First-principles data

crystal & symmetry & system & lab value & theory & remark & cell volume per atom [Å³/atom] \\
\hline
ordered W₀.₈₇₅Mo₀.₁₂₅ & P-4m2, No. 115 & +3% uniaxial strain along [110] & - & GFN1-xTB (tight binding) & - & 17.9 \\
Ga₂V & P6₄22, No. 181 & - & - & DFT-PBE & - & 15.4 \\
scandium orthoaluminate & Imma, No. 74 & - & ScAlO3 (Pnma): volume = 9.30 Å³/atom (293 K, diffraction) & rigid-ion Morse (force field) & - & 9.8 \\
ordered Al₀.₂₅Ga₀.₇₅N & P3m1, No. 156 & - & - & DFT-PBEsol & - & 11.1 \\
BaPbHf2O6 & P4/mmm & - & - & DFT-r2SCAN & - & 14.2 \\
Sn2SiC & R3m & - & - & r2SCAN+rVV10 & - & 19.9 \\
CaH₈Mg₂Sr & P-3m1, No. 164 & - & - & DFT (LDA) & - & 15.4 \\
CdI2-type tin(IV) selenide & - & - & volume = 25.64 Å³/atom (diffraction) & PBE+D3(BJ) & - & 25.6 \\
AlC₄SiW₆ & P-6m2, No. 187 & -2% uniaxial strain along [1-100] & - & DFT-PBEsol & - & 12.0 \\
AlC₂Nb & P-6, No. 174 & - & - & PET-OMat-S (machine-learned potential) & - & 11.8 \\
barium hydride chloride & P6₃/mmc, No. 194 & - & BaHCl (P4/nmm): volume = 23.29 Å³/atom (diffraction) & DFT-PBE & - & 24.7 \\
PdTh & Pnma, No. 62 & +1% biaxial strain in the (001) plane & unstrained PdTh (Pnma): volume = 24.25 Å³/atom (diffraction) & DFT-r2SCAN & - & 24.5 \\
AgO₃W & Pm-3m, No. 221 & - & - & DFT-PBEsol & - & 11.8 \\
AsBIn₂Sb₂ & Pm, No. 6 & - & - & PET-MAD-S 1.6 (machine-learned potential) & - & 26.5 \\
ordered Ge₀.₂Si₀.₈ & R3m, No. 160 & +3% uniaxial strain along [0001] & - & DFT-PBEsol & - & 20.9 \\
BCOs & P-6m2, No. 187 & - & - & DFT-PBE & - & 9.4 \\
3R-molybdenum(IV) sulfide & - & - & volume = 17.61 Å³/atom (diffraction) & PET-OMat-S+D3(BJ) (machine-learned potential) & - & 17.5 \\
GeO₄Ti & I4₁md, No. 109 & - & - & rigid-ion Morse (force field) & - & 9.9 \\
WMo & R-3m & - & - & SevenNet-0 (machine-learned potential) & - & 16.3 \\
fluorite magnesium difluoride & Fm-3m, No. 225 & -1% uniaxial strain along [110] & unstrained MgF2 (P42/mnm): volume = 10.87 Å³/atom (diffraction) & vdW-DF-cx & - & 10.4 \\
Heusler Co₂MnTi & - & - & - & DFT-r2SCAN & doubtful & 12.5 \\
CoAgGaSb & Pmn21 & - & - & MACE-MPA-0 (machine-learned potential) & - & 17.9 \\
BaPtSn & P-6m2 & - & - & DFT-PBEsol & - & 28.7 \\
B₅Fe₃Os₉ & Amm2, No. 38 & - & - & DFT-PBE & - & 11.7 \\